Computed values

tetragonal lanthanum aluminate(1 0 0) slab (I4/mcm), slab thickness = 10.8 Å
functional: LAK
EA: 2.19 eV

monoclinic ordered InBr0.25Cl0.25I0.5 (Cm)
functional: PBEsol
K_0: 21 GPa

rhombohedral ordered Mg0.5Hg0.5S (R3m), Li-on-Mg substitution (Li_Mg), 1 of 7 replaced
functional: LDA
unit-cell edge length a: 4.029 angstrom
unit-cell parameter c: 19.64 angstrom
average of the 4 shortest interatomic distances from the doping site: 2.379 angstrom
atomic volume change ΔΩ/Ω_0: -1.313 %

orthorhombic ordered Hf0.75Zr0.25N(1 0 0) slab (Imm2), slab thickness = 7.9 Å
functional: PBE
DOS near E_F (about ±0.2 eV): 0.575 states/eV per atom

SrPt2 (Fd-3m), Ta substituting for Sr, 1 in 8
functional: PBEsol
substitution energy E_sub: 3.20 eV

CoCuAl2, (110)-oriented film, film thickness ~10 Å
functional: r2SCAN
remark: doubtful
spin polarization near E_F: 0.63 %

monoclinic Mg8S3O5 (C2)
functional: LDA
atomic volume: 15.5 A^3/atom

orthorhombic MnCoSi(0 1 0) slab (Pnma), slab thickness = 3.5 Å
functional: LDA
DOS near E_F (about ±0.2 eV): 0.826 states/eV per atom
spin polarization near E_F: -0.78 %
maximum site-projected spin moment: 2.647 μB

cubic BaPtP (P2_13), Sr-on-Ba substitution (Sr_Ba), 1 of 8 replaced
functional: r2SCAN
unit-cell edge length a: 6.548 angstrom
average of the 20 shortest interatomic distances from the doping site: 3.664 angstrom
atomic volume change ΔΩ/Ω_0: -0.872 %

tetragonal Co2FeAl (P4/mmm)
functional: rVV10
remark: doubtful
DOS near E_F (about ±0.2 eV): 0.336 states/eV per atom
spin polarization near E_F: 18.65 %

gallium phosphide
functional: LDA
atomic volume: 20.1 A^3/atom
measured: volume 20.24 Å³/atom (diffraction)

rhombohedral ordered Ga0.6In0.4Sb(11-20) slab (R3m), slab thickness = 4.4 Å
functional: LDA
EA: 3.86 eV

monoclinic TiNbSiGe (Cm), Mn-on-Ti substitution (Mn_Ti), 1 of 8 replaced
functional: r2SCAN
DOS near E_F (about ±0.4 eV): 0.445 states/eV per atom
spin polarization near E_F: 2.53 %
total magnetization of the cell: 3.407 μB
maximum site-projected spin moment: 3.310 μB

monoclinic IrNi3GeSi3 (Pm), Al-on-Si substitution (Al_Si) (next to 2 Ge, 1 Ir and 5 Ni), 1 of 12 replaced
functional: optB88-vdW
DOS near E_F (about ±0.4 eV): 0.290 states/eV per atom

As4Se3S3, sheet
functional: PBE
remark: doubtful
ionization energy: 5.62 eV

rhombohedral Pb4SnSe5(0 1 0) slab (R-3m), slab thickness = 8.6 Å
functional: PBEsol
ionization energy: 4.54 eV